Simulation summary

- HfAu (space group P4/nmm, #129), in the unit cell of TaAu: DFT (r2SCAN) electronic density of states near the Fermi level (within about 0.2 eV) 0.487 states/eV per atom
- Sn<sub>5</sub>Ge<sub>4</sub>Si (space group Imm2, #44), +2.25% [001]/[100] shear strain: N12 electronic density of states near the Fermi level (within about 0.2 eV) 0.092 states/eV per atom, energy difference ΔE with respect to the unstrained lattice 1.630 meV atom⁻¹, τ 0.821 GPa
- Cu<sub>2</sub>ZnBr<sub>4</sub> (space group P-42m, #111): PET-OMAD-S (machine-learned potential) lowest optical phonon frequency at Γ (imaginary shown as negative) 49.26 cm-1
- Ge<sub>2</sub>SeTe (space group R3m, #160): DFT (LDA) compression modulus 39 GPa; vs lab value: Ge2SeTe (alloy, R3m): bulk modulus 43 GPa (synchrotron powder XRD in a diamond anvil cell)